CrWRuN3 [P3m1] by WC → density of states within about 0.2 eV of the Fermi level 0.570 states/eV per atom
B2 FeCo, -2% uniaxial strain along [110] by MEAM (force field) → energy relative to the unstrained cell 2.842 meV/atom, uniaxial stress, positive in tension -3.731 GPa
Ge5SiN8 [R-3m] by DFT (PBEsol) → bulk modulus 244 GPa
HgCd5Se2Te4 [P3m1] by PET-OMat-S (machine-learned potential) → lowest optical phonon at the zone centre (negative if imaginary) 17.52 cm⁻¹
WTeO6 [P4mm] by r2SCAN meta-GGA (remark: doubtful) → hole mass (harmonic mean over directions) 1.431 m_e
Ni5Pd4Fe2Mn [Pmm2], -1% biaxial strain in the (001) plane by r2SCAN meta-GGA → magnetic moment 1.26 μB per atom
Cd5S4Se [Cm] by WC → hole mass (harmonic mean over directions) 0.269 m_e
rocksalt SrO, at 5 GPa by SevenNet-0+D3(BJ) (machine-learned potential) → volume 16.3 Å³ per atom; vs experiment: SrO (Fm-3m) at ambient pressure: volume = 14.99 Å³/atom (diffraction)
WY6O12 [R-3] by DFT (PBE) → volume 13.7 Å³ per atom; vs experiment: volume = 13.48 Å³/atom (diffraction)
AlCaLiSb2 [Pmmm] by DFT (PBE) → formation energy -0.11 eV per atom
PtCo3Rh [R3m] by DFT (PBEsol) → lattice constant a 2.612 Å, lattice constant c 31.14 Å, density 12.86 g/cm³, mean distance to the nearest neighbour 2.489 Å, shortest distance from Co to its first shell of neighbours 2.421 Å, longest distance from Co to its first shell of neighbours 2.625 Å
AuBiCl4 [Cmmm] by r2SCAN+D3(BJ) (remark: doubtful) → hole mass (harmonic mean over directions) 1.358 m_e
AlGa5P5As [Cm], +1% biaxial strain in the (001) plane, other dimensions held by DFT-LDA (remark: doubtful) → electron effective mass 0.23 electron masses
Al5Sb4Bi [R3m] by PET-OMat-S+D3(BJ) (machine-learned potential) → volume 29.7 Å³ per atom
Nb2CIn MAX phase [P6_3/mmc] by r2SCAN meta-GGA (remark: without LO-TO splitting) → highest zone-center phonon 625 cm⁻¹
KScZn2F8 [Cm] by DFT (PBE) → volume 14.4 Å³ per atom
GaLiSTe [Fmmm], at 1 GPa by DFT (PBEsol) → density of states within about 0.2 eV of the Fermi level 0.421 states/eV per atom
AlAg5Y2 [R-3m] by PET-OMat-S (machine-learned potential) → volume 20.4 Å³ per atom
FeKTe2 [C2/c], +3% biaxial strain in the (010) plane, other dimensions held by DFT (PBE) → mean distance to the nearest neighbour 2.856 Å, shortest distance from Fe to its first shell of neighbours 2.559 Å, longest distance from Fe to its first shell of neighbours 2.572 Å
InGaS2 [P4/mmm] by PW91 (remark: without LO-TO splitting) → highest zone-center phonon 234 cm⁻¹
NiCo2Si6 [Cmcm] by PBE+D2 → density of states within about 0.4 eV of the Fermi level 0.272 states/eV per atom
Pt4ZrY [F-43m] by optB86b-vdW → volume 18.0 Å³ per atom
Mo4S2Se3Te3 [P3m1] by PBE+D3(BJ) → formation energy -0.57 eV per atom
Cr2LaBO6 [R32], +0.75% shear strain between [1-100] and [0001] by DFT (PBE) → magnetic moment 0.00 μB per atom
Sc2GaAlO6 [Cm] by DFT (PBE) (remark: doubtful) → hole mass (harmonic mean over directions) 1.813 m_e
AgS4Br [I4_1/a] by DFT (PBEsol) → lattice constant a 5.920 Å, lattice constant c 17.18 Å, density 3.487 g/cm³, mean distance to the nearest neighbour 2.255 Å
NbTa7C2N2 [Pm], -3.6% biaxial strain in the (010) plane, other dimensions held by r2SCAN+SOC → density of states within about 0.4 eV of the Fermi level 0.335 states/eV per atom
Zn3Cd2Mg2O7 [R3m], -1.2% biaxial strain in the (0001) plane by DFT (PBE) → strain normal to the (0001) plane 0.875 %
Cr2LuLiO6 [Pmn2_1] by PBE+U → lattice constant a 7.332 Å, lattice constant b 5.421 Å, lattice constant c 5.091 Å
ScSiGeNbO8 [I-4m2] by DFT (PBEsol) → calculated smallest direct gap 3.412 eV
V2Ta2CN3 [P-6m2] by PET-OMAD-S (machine-learned potential) (remark: without LO-TO splitting) → highest zone-center phonon 620 cm⁻¹
NbYO4 [P-4m2] by DFT (PBEsol) → volume 11.3 Å³ per atom; vs experiment: NbYO4 (C2/c): volume = 12.36 Å³/atom (diffraction)